DFT results

Calculations on the hafnium molybdenum vanadium oxide HfMoV2O8 in C222 (2 + 2 superlattice) with PBEsol yield a calculated energy gap of 0.00 eV.
Calculations on an ultrathin sheet of bismuth sulfide Bi2S3 (two layers, parallel, S over S) with LDA yield an electron affinity χ of 5.62 eV.
With HSE06@PBE, we obtain for an ultrathin sheet of GaInSSe (two layers, turned 180°, Se over a hollow) a calculated energy gap of 1.85 eV.
With PBE+U, we obtain for Ba2ZrTiO6 in P4/mmm (1 + 1 superlattice) (remark: doubtful) a CBM effective mass of 0.74 m0.
With PBEsol, we obtain for the tantalum titanium boride TaTiB4 in P6/mmm (2 + 2 superlattice) a calculated energy gap of 0.00 eV.
With PBE, we obtain for the indium gallium selenide InGaSe2 in Pmn21 a calculated energy gap of 0.68 eV.
With AM05, we obtain for HgZnCd2S2Se2 in R3m (1 + 1 superlattice) a mean atomic volume of 25.9 Å^3/atom.
Experiment gives NaCl (Fm-3m) a volume of 22.19 Å³/atom (diffraction). With PBE, we obtain for rock-salt NaCl a mean atomic volume of 23.2 Å^3/atom.
Calculations on a sheet of NbSSe (two layers, parallel, Se over a hollow) with LDA (remark: doubtful) yield a vacuum work function of 6.05 eV.
Calculations on NbTiSiGe in Pmm2 with PBE yield a ρ of 6.260 g/cc, a mean nearest-neighbour distance of 2.634 angstrom, a lattice constant a of 3.629 angstrom, a lattice parameter b of 3.805 angstrom, a lattice constant c of 4.638 angstrom and an average distance from Nb to its 12 nearest neighbors of 2.861 angstrom.
With PET-OMAD-S+D3(BJ) (machine-learned potential), we obtain for an ultrathin sheet of tungsten sulfide WS2 (two layers, turned 180°, S over S) a bilayer binding energy of 0.621 J/m².
Calculations on an ultrathin sheet of GeSe (two layers, turned 180°, Ge over Ge) with PBE+SOC (remark: doubtful) yield an IP of 5.37 eV.